First-principles data

RuNiAl2 (P4/mmm, #123) by MACE-MPA-0 (machine-learned potential) -> volume 12.9 Å³/atom
Cd4S3Se (P3m1) by PBEsol -> volume 25.6 Å³/atom
IrNiGeSi (Pmc21, #26) by PET-OMat-S (machine-learned potential) -> volume 14.0 Å³/atom
berlinite AlPO4 by MACE-MPA-0 (machine-learned potential) -> volume 14.0 Å³/atom [experiment: volume = 12.88 Å³/atom (298 K, diffraction)]
ordered Hf2.5Zr0.5Al0.5Ga0.5N (Cm, #8) by PBEsol -> volume 16.3 Å³/atom
zinc-blende ZnS (F-43m, #216) by Stillinger-Weber (force field) -> volume 19.7 Å³/atom [experiment: volume = 19.09 Å³/atom (diffraction)]
Ca3CdC4O12 (P-1) by MACE-MPA-0 (machine-learned potential) -> volume 12.8 Å³/atom
LiCoAs (P4/nmm, #129) by PET-OMat-S (machine-learned potential) -> volume 14.3 Å³/atom
Cs2CdCl2F2 (I4/mmm) by PBE+D3(BJ) -> volume 29.1 Å³/atom
AuIn (P4/mmm, #123) by PET-OMAD-S (machine-learned potential) -> volume 19.9 Å³/atom
Zn2SSe (Pmc21) by SevenNet-l3i5+D3(BJ) (machine-learned potential) -> volume 21.1 Å³/atom
C16 Al2Cu by EAM (force field) -> volume 14.7 Å³/atom [experiment: volume = 14.96 Å³/atom (diffraction)]
YLuO3 (P63/mmc, #194) by PBEsol -> volume 14.4 Å³/atom
ordered Hf0.5Ti0.5Sn0.5Si0.5O4 (I-4m2, #119) by r2SCAN -> volume 11.4 Å³/atom
InF3 (R-3c, #167) by MACE-MPA-0 (machine-learned potential) -> volume 16.3 Å³/atom [experiment: volume = 15.19 Å³/atom (diffraction)]
EuF2 (Fm-3m) by SevenNet-0 (machine-learned potential) -> volume 16.8 Å³/atom [experiment: volume = 16.23 Å³/atom (diffraction)]
K2Al2ZrO6 (R-3m, #166) by PBE -> volume 16.0 Å³/atom
CaHF (F-43m, #216) by PBE+D3(BJ) -> volume 13.3 Å³/atom
Cs2Pt3S4 (Fmmm) by PBE -> volume 29.2 Å³/atom [experiment: volume = 26.22 Å³/atom (diffraction)]
GeSc2Te4 (I-4m2) by PET-OMat-S (machine-learned potential) -> volume 29.5 Å³/atom
ordered InSb0.25As0.75 (P-43m, #215) by WC -> volume 30.3 Å³/atom
ordered Rb0.5K0.5Cl (P4/mmm, #123) by LDA -> volume 30.2 Å³/atom
δ-Ni2Al3 by PBE -> volume 13.9 Å³/atom
theta-Al2O3 by r2SCAN -> volume 9.4 Å³/atom [experiment: volume = 9.37 Å³/atom (diffraction)]
ordered ZnS0.4Se0.4Te0.2 (I-4m2, #119) by AM05 -> volume 22.8 Å³/atom
In4P3N (P-43m, #215) by PET-OMAD-S (machine-learned potential) -> volume 22.6 Å³/atom
CdAlGaS4 (C2, #5) by SevenNet-0 (machine-learned potential) -> volume 23.5 Å³/atom
TlAg3Se2 (C2/m) by MACE-MPA-0 (machine-learned potential) -> volume 24.9 Å³/atom
BiNbTe4 (Imma, #74) by PBEsol -> volume 32.3 Å³/atom
ordered Zr0.5Ti0.5Si2 (Amm2, #38) by PET-OMat-S (machine-learned potential) -> volume 15.6 Å³/atom
ordered Cs0.5Li0.5Br0.5Cl0.5 (P4/nmm, #129) by PET-OMat-S (machine-learned potential) -> volume 32.4 Å³/atom
ordered Hf0.75Ti0.25C (P4/mmm, #123) by PBEsol -> volume 11.7 Å³/atom